NbSn3S8 (space group P-3m1) / r2SCAN+rVV10 / energy of formation: -0.70 eV/atom
In3Ga5P8 (space group P3m1) / OFR2 (remark: doubtful: it includes the strain energy of another functional's geometry) / energy of formation: -0.36 eV/atom
CaWO4 (space group I41/a), -3% uniaxial strain along [001] / SevenNet-l3i5 (machine-learned potential) / volume: 13.4 Å³/atom; vs expt.: unstrained CaWO4 (I41/a): volume = 13.03 Å³/atom (diffraction)
ordered MgSi0.5Ge0.5Sb2 (space group I-4) / r²SCAN / lowest optical phonon at the zone centre (negative if imaginary): 52.34 cm⁻¹
Mo3Ni (space group Pm-3n) / LDA / density of states within about 0.4 eV of the Fermi level: 1.065 states/eV per atom
Sr2CN2F2 (space group P-3m1) / PET-MAD-S 1.6 (machine-learned potential) / elastic constant C44: 5.23 GPa / Poisson's ratio (Hill average): 0.401 / longitudinal speed of sound in a polycrystal: 4.982 km/s / transverse speed of sound in a polycrystal: 2.025 km/s / elastic Debye temperature: 266.2 K
ordered In0.6Ga0.4P0.4Sb0.6 (space group R3m), [0001] axis strained uniaxially by -0.5% / r²SCAN / volume: 28.8 Å³/atom
PtSi (space group P4/nmm) / LDA / density of states within about 0.4 eV of the Fermi level: 0.161 states/eV per atom
Rb3TeF (space group Pm-3m), (001) biaxial strain, ε_∥ = +3%, ε_⊥ = 0 / HSE / theoretical smallest direct gap: 2.684 eV / energy relative to the unstrained cell: 8.192 meV/atom / mean in-plane stress, positive in tension: 1.178 GPa
Rb2HgBi (space group Cmcm) / MACE-MPA-0 (machine-learned potential) (remark: doubtful: it relaxed to a cell whose proportions differ from the given one's by over 8%) / volume: 44.4 Å³/atom
ZrSi2Ge (space group I4/mmm) / GGA-PBEsol / energy of formation: -0.29 eV/atom
Ti4Al3 (space group P6/mmm) / GGA-PBEsol / energy of formation: -0.36 eV/atom
MgGeSe2 (space group P-3m1) / N12-SX / theoretical smallest direct gap: 1.359 eV
TiNb2TaC4 (space group Pmm2) / PET-OMat-S (machine-learned potential) / lowest optical phonon at the zone centre (negative if imaginary): 108.0 cm⁻¹
Li4CuAsBrCl (space group Imm2) / LDA / theoretical band gap: 0.80 eV
Zr2FeRh (space group Cmmm) / GGA-PBEsol (remark: doubtful: it relaxed to a cell whose proportions differ from the given one's by over 8%) / volume: 16.3 Å³/atom
Ca4Sn2TeSe5 (space group C2/m) / MACE-MPA-0 (machine-learned potential) (remark: without LO-TO splitting) / top optical phonon: 238 cm-1
MgSnPAs (space group Cc) / r²SCAN / theoretical band gap: 1.34 eV
Ti6PtSn2 (space group P-62m) / PBEsol+DMFT / largest lasting moment of a d shell in the paramagnet: 0.239 μB / largest instantaneous moment of a d shell: 1.697 μB / mass enhancement of the quasiparticles: 1.259
Sc2RuNi (space group Fm-3m) / GGA-PBEsol / bulk modulus: 140 GPa
IrGe (space group Pnma) / HSE / density of states within about 0.4 eV of the Fermi level: 0.380 states/eV per atom
ordered Hg0.5Zn0.5Se (space group Cm), P = 4 GPa / GW (G0W0 from HSE06) / theoretical band gap: 1.25 eV
ordered Cd0.25Zn0.75Se (space group P-43m) / GGA-PBEsol / energy of formation: -0.63 eV/atom
Co4CuAgAl2 (space group Cmmm), (001) biaxial strain, ε = +4.5% / mBEEF / net moment: 0.77 μB/atom